First-principles data

formula	space group	case	expt.	theory	remark	result
RuIn3	P4_2/mnm, #136	on the r2SCAN structure	-	G0W0 from PBE	-	calculated smallest direct band-gap energy E_g,dir 0.83 eV
ilmenite (FeTiO3)	-	-	volume 10.53 Å³/atom (diffraction)	optB88-vdW	-	atomic volume 10.4 A^3/atom
YAu2	I4/mmm	-	formation enthalpy -253.8 kJ/mol (high-temperature direct synthesis calorimetry)	rVV10	-	E_f -0.89 eV per atom
CsCuS6	P-1, #2	-	-	GGA-PBEsol	-	lattice parameter along the a axis 7.104 Å; length of lattice vector b 10.753 Å; lattice parameter c 11.078 Å; unit-cell parameter α 74.98 °; ∠(a, c) 85.91 °; interaxial angle gamma 77.51 °
Li4GeS4	Pnma, #62	-	-	rev-vdW-DF2	-	E_f -1.13 eV per atom
Sr2SnS3F2	Pnma	on the r2SCAN structure	-	DD-r2SCANH with spin-orbit coupling	-	calculated smallest direct band-gap energy E_g,dir 4.06 eV
CsCl-type HoRh	-	-	formation enthalpy -174 kJ/mol (298 K, high temperature calorimetry)	GGA-PBE	-	E_f -0.88 eV per atom
chalcopyrite AgAlS2	-	-	a = 5.707, c = 10.28 Å (chalcopyrite, 298 K)	HSE06	-	lattice parameter along the a axis 5.744 Å; lattice parameter c 10.388 Å
CaWO4	I41/a	-	highest zone-centre phonon 912 cm⁻¹ (scheelite, single crystal, Raman, Ag mode)	revPBE	without LO-TO splitting	top zone-centre optical mode 886 cm^-1
half-Heusler TiNiSn	F-43m, #216	-	shear modulus 67.5 GPa (half-Heusler, isotropic polycrystal, printed as c44, RUS), Young's modulus 171.6 GPa, Poisson's ratio 0.271 (half-Heusler, polycrystal, hot-pressed)	vdW-DF-cx	-	G_iso 73.0 GPa; effective isotropic Young modulus Y 186 GPa; isotropic Poisson ratio ν 0.274; C11 241 GPa; C12 84.8 GPa; C13 84.8 GPa
scheelite-type PbWO4	-	-	-	r²SCAN	-	C33 99.2 GPa; C44 25.6 GPa; C66 40.8 GPa
NaVSi2O6	C2/c, #15	-	-	r2SCAN0	-	calculated electronic band gap 4.76 eV